Computed values

Formula & Space group & System & experiment & Method & Remark & Result \\
\hline
orthorhombic Sc$_{4}$Bi$_{3}$S & Cmmm & - & - & PBEsol & without LO-TO splitting & top zone-centre optical mode 252 cm⁻¹ \\
tetragonal Cd$_{4}$ZnSe$_{5}$ & I$\bar{4}$ & -3.6% biaxial strain parallel to (001) & - & PBEsol & - & cell volume per atom 26.3 Å³ per atom \\
C5H5NTe3 & P-1 & -1.2% biaxial strain in the (001) plane & - & HISS & - & theoretical lowest direct bandgap 1.081 eV \\
wurtz-stannite MgCu$_{2}$SiS$_{4}$ & - & -0.75% biaxial strain parallel to (100) & unstrained MgCu2SiS4 (Pmn21): band gap = 3.2 eV (powder, UV/Vis/NIR diffuse reflectance) & CAM-B3LYP & - & theoretical lowest direct bandgap 6.096 eV \\